Computed values

Y3Sc2In2N7 in R3m, neutral Y-on-Sc antisite (site 2 of 2), 42-atom cell by GW (G0W0 from PBEsol) → calculated maximum bandgap in the neighbourhood of the Fermi energy 1.592 eV, calculated energy gap between occupied and unoccupied states 1.592 eV
Ga₄P₃As in Cmc2₁, #36, neutral As-on-P antisite defect (As_P) (site 1 of 2), 32-atom supercell by DD-PBE0 → calculated maximum bandgap in the neighbourhood of the Fermi energy 1.715 eV, calculated energy gap between occupied and unoccupied states 1.715 eV [measured: GaP0.75As0.25 (alloy, F-43m): band gap 2.12 eV (300 K, indirect, single-crystal epitaxial film, optical measurement)]
Sr₂CaP₄ in Cc, #9 by DSH → calculated maximum bandgap in the neighbourhood of the Fermi energy 1.624 eV, calculated energy gap between occupied and unoccupied states 1.624 eV
CdHgSeTe in P2, #3, Cd-site Tl (Tl_Cd) (next to 1 Se and 3 Te), site fraction 1/6 by HSE06 hybrid DFT → calculated maximum bandgap in the neighbourhood of the Fermi energy 0.203 eV, calculated energy gap between occupied and unoccupied states 0.000 eV
MgY₂ZrO₆ in P2₁/c, #14, neutral Mg monovacancy (V_Mg), 40-atom supercell by HSE06 hybrid DFT → calculated maximum bandgap in the neighbourhood of the Fermi energy 4.952 eV, calculated energy gap between occupied and unoccupied states 0.277 eV, total magnetic moment per cell 2 Bohr magnetons, maximum local spin moment 0.420 Bohr magnetons
In₂Al₄PSb₅ in P1, #1 by HSE06 hybrid DFT → calculated maximum bandgap in the neighbourhood of the Fermi energy 1.083 eV, calculated energy gap between occupied and unoccupied states 1.083 eV
Cd₃Hg₂Te₅ in Cm, #8 by r2SCAN meta-GGA → calculated maximum bandgap in the neighbourhood of the Fermi energy 0.400 eV, calculated energy gap between occupied and unoccupied states 0.400 eV
Cu2CdSiS4 in Pmn21, Sb substituting for Cd, 1 in 4 by HSE06 hybrid DFT → calculated maximum bandgap in the neighbourhood of the Fermi energy 1.136 eV, calculated energy gap between occupied and unoccupied states 1.136 eV, total magnetic moment per cell 1 Bohr magnetons, maximum local spin moment 0.324 Bohr magnetons [measured: undoped Cu2CdSiS4 (orthorhombic, Pmn21): band gap 2.45 eV]
SnGeBi₂Te₅ in R3m, #160 by HSE06 hybrid DFT → calculated maximum bandgap in the neighbourhood of the Fermi energy 0.421 eV, calculated energy gap between occupied and unoccupied states 0.421 eV
Cs₆Cd₆SCl₁₁Br₆ in C2/m, #12 by HSE06 hybrid DFT → calculated maximum bandgap in the neighbourhood of the Fermi energy 1.940 eV, calculated energy gap between occupied and unoccupied states 1.940 eV, maximum local spin moment 0.716 Bohr magnetons
rocksaline MgMoN₂ by CAM-B3LYP → calculated maximum bandgap in the neighbourhood of the Fermi energy 3.933 eV, calculated energy gap between occupied and unoccupied states 3.933 eV
LaCu2BiO2Se2 in P4mm, In substituting for Bi, 1 in 4 by r2SCAN+SOC → calculated maximum bandgap in the neighbourhood of the Fermi energy 0.327 eV, calculated energy gap between occupied and unoccupied states 0.327 eV
Ca2CdAsSb in Cmc21, Cu substituting for Cd, 1 in 6 by r2SCAN+D3(BJ) → calculated maximum bandgap in the neighbourhood of the Fermi energy 0.967 eV, calculated energy gap between occupied and unoccupied states 0.000 eV
NbVO₅ in C2, #5 by DD-r2SCANH → calculated maximum bandgap in the neighbourhood of the Fermi energy 3.803 eV, calculated energy gap between occupied and unoccupied states 3.803 eV
Mo₃S₅Te, S-site Se (Se_S) (site 3 of 5) in a sheet, site fraction 1/15 by r2SCAN+D3(BJ) → calculated maximum bandgap in the neighbourhood of the Fermi energy 1.623 eV, calculated energy gap between occupied and unoccupied states 1.623 eV
Ba₂In₂O₅ in C2/m, #12, In-site Mg (Mg_In), site fraction 1/8 by r2SCAN+rVV10 (remark: doubtful) → calculated maximum bandgap in the neighbourhood of the Fermi energy 1.742 eV [measured: Ba2In2O5 (Ima2): optical gap 2.94 eV (at an unstated temperature, by diffuse reflectance spectroscopy, on a polycrystal)]
In₂Ga₆P₇As in R3m, #160, Ga-site B (B_Ga) (site 6 of 6), site fraction 1/18 by HSE06 hybrid DFT → calculated maximum bandgap in the neighbourhood of the Fermi energy 1.267 eV, calculated energy gap between occupied and unoccupied states 1.267 eV
Zn₅SSe₃Te in Cm, #8, neutral Te-on-Se antisite defect (Te_Se) (site 2 of 3), 30-atom supercell by PBE0-1/3 → calculated maximum bandgap in the neighbourhood of the Fermi energy 2.679 eV, calculated energy gap between occupied and unoccupied states 2.679 eV
LiAuC₂ in P6̄m2, #187, Au-site Cd (Cd_Au), site fraction 1/12 by HSE06 hybrid DFT → calculated maximum bandgap in the neighbourhood of the Fermi energy 1.937 eV, calculated energy gap between occupied and unoccupied states 0.000 eV
K3CoN6O12 in Fm-3, neutral O interstitial, 44-atom cell by DSH → calculated maximum bandgap in the neighbourhood of the Fermi energy 7.020 eV, calculated energy gap between occupied and unoccupied states 7.020 eV
Mg2GeO4 in Fd-3m, Lu substituting for Mg, 1 in 8 by HSE06 hybrid DFT → calculated maximum bandgap in the neighbourhood of the Fermi energy 4.300 eV, calculated energy gap between occupied and unoccupied states 0.000 eV [measured: Mg2GeO4 (spinel, Fd-3m): optical gap 5.1 eV (film, spectroscopic ellipsometry)]
SrGe₂ in R3̄m, #166 by PBEsol0 (remark: doubtful) → calculated maximum bandgap in the neighbourhood of the Fermi energy 0.370 eV, calculated energy gap between occupied and unoccupied states 0.370 eV
Ga8TeSe7 in P1 by HISS → calculated maximum bandgap in the neighbourhood of the Fermi energy 2.019 eV, calculated energy gap between occupied and unoccupied states 2.019 eV
Ga₈P₃As₅ in P2, #3, neutral Ga-on-As antisite defect (Ga_As) (site 2 of 3), 32-atom supercell by HSE06 hybrid DFT (remark: doubtful: a hybrid seldom loses a moment, so this one has probably kept a false state from its start) → calculated maximum bandgap in the neighbourhood of the Fermi energy 1.186 eV, calculated energy gap between occupied and unoccupied states 0.000 eV, total magnetic moment per cell 0.000 Bohr magnetons, maximum local spin moment 0.000 Bohr magnetons
Be₂Sn₂PAs₃ in C2, #5 by HSE06 hybrid DFT → calculated maximum bandgap in the neighbourhood of the Fermi energy 1.359 eV, calculated energy gap between occupied and unoccupied states 1.359 eV
Na₂NiO₂ in Cmc2₁, #36, Ni-site Cr (Cr_Ni), site fraction 1/6 by r2SCANh → calculated maximum bandgap in the neighbourhood of the Fermi energy 2.231 eV, calculated energy gap between occupied and unoccupied states 2.231 eV, total magnetic moment per cell 4 Bohr magnetons, maximum local spin moment 3.555 Bohr magnetons
LaY₂Lu₃O₉ in Cm, #8 by DD-PBE0+SOC → calculated maximum bandgap in the neighbourhood of the Fermi energy 5.888 eV, calculated energy gap between occupied and unoccupied states 5.888 eV
VPt3S4Se4, sheet by r2SCAN+rVV10 → calculated maximum bandgap in the neighbourhood of the Fermi energy 0.387 eV, calculated energy gap between occupied and unoccupied states 0.387 eV
Bi₂Se₃O₁₀ in C2/c, #15, Bi-site P (P_Bi), site fraction 1/4 by r2SCAN meta-GGA → calculated maximum bandgap in the neighbourhood of the Fermi energy 3.468 eV, calculated energy gap between occupied and unoccupied states 3.468 eV
cubic La₂O₃ by HISS → calculated maximum bandgap in the neighbourhood of the Fermi energy 5.562 eV, calculated energy gap between occupied and unoccupied states 5.562 eV [measured: La2O3 (C-form, Ia-3): optical gap 5.6 eV (film, onset of strong absorption, UV absorption edge)]
InFeB₂O₆ in R3̄, #148, In-site Hg (Hg_In), site fraction 1/7 by TM (remark: not the ground state) → calculated maximum bandgap in the neighbourhood of the Fermi energy 0.698 eV, calculated energy gap between occupied and unoccupied states 0.000 eV
SnGeSeTe in P3m1, #156, neutral Ge-on-Te antisite defect (Ge_Te) (site 2 of 3), 48-atom supercell by HSE06 hybrid DFT → calculated maximum bandgap in the neighbourhood of the Fermi energy 0.317 eV, calculated energy gap between occupied and unoccupied states 0.000 eV